DFT results

1. Mg3Dy (Fm-3m), H interstitial defect: r²SCAN (remark: 4f moments left out) binding energy of one added H atom 0.21 eV, volume that one added H atom takes up 0.5 Å³, change of the cell's net moment with one H atom added 0.00 μB
2. CaBe2Ge2-type Ir2HoSi2, H interstitial defect: r²SCAN (remark: 4f moments left out) binding energy of one added H atom -0.40 eV, volume that one added H atom takes up 2.2 Å³, change of the cell's net moment with one H atom added 0.00 μB
3. BeCsPO4 (P6_3mc): r²SCAN volume 14.0 Å³/atom; vs measured: BeCsPO4 (Pnma): volume = 14.15 Å³/atom (diffraction)
4. WZ-GaN layer (thickness d = 40 µm, doping N = 2 × 10¹⁵ cm⁻³): VASP (mBJ) breakdown voltage 6160 V, electrons' drift velocity at breakdown 0.989 10⁷ cm/s
5. SiC: 4H-SiC with 3 N added and 1 C removed, structure cfcb77: our DFT code (PBEsol) energy from the start -1.53 eV
6. SrRu2Si2 (I4/mmm), (001) surface: r²SCAN work function 1.66 eV
7. CdK2O2 (Pbcn): r²SCAN volume 19.1 Å³/atom; vs measured: volume = 19.20 Å³/atom (diffraction)
8. NpPa3 (Pm-3m): GGA-PBE volume 24.4 Å³/atom
9. defect chalcopyrite Al2CdTe4 (I-4): r²SCAN net moment 0.00 μB/atom
10. RuNbB (Pmma): r²SCAN energy of formation -0.63 eV/atom
11. TlLiSO4 (P6_3): r2SCAN+rVV10 net moment 0.00 μB/atom
12. Be3RaO4 (P1): r2SCAN+rVV10 net moment 0.00 μB/atom